DFT results

G0W0@r2SCAN gives cubic RbKPd intermetallic [F-43m] (start: r²SCAN) a smallest direct energy gap from single-shot GW with r²SCAN orbitals and eigenvalues of 1.87 eV and a smallest vertical gap minus band gap by single-shot GW on r2SCAN orbitals of 0.29 eV.

G0W0@r2SCAN predicts that SiO2 [Ama2] has a smallest direct energy gap from single-shot GW with r²SCAN orbitals and eigenvalues of 9.68 eV and a smallest vertical gap minus band gap by single-shot GW on r2SCAN orbitals of 0.00 eV. When SiO2 (P42/mnm) is measured, the optical gap is 8.75 eV (single crystal, 290 K, optical absorption threshold).

G0W0@r2SCAN gives trigonal AgAlP2Se6 [P-31c] (start: r²SCAN) a smallest direct energy gap from single-shot GW with r²SCAN orbitals and eigenvalues of 2.35 eV and a smallest vertical gap minus band gap by single-shot GW on r2SCAN orbitals of 0.09 eV.

G0W0@r2SCAN predicts that K3HS2O8 [C2/c] has a smallest direct energy gap from single-shot GW with r²SCAN orbitals and eigenvalues of 9.47 eV and a smallest vertical gap minus band gap by single-shot GW on r2SCAN orbitals of 0.00 eV.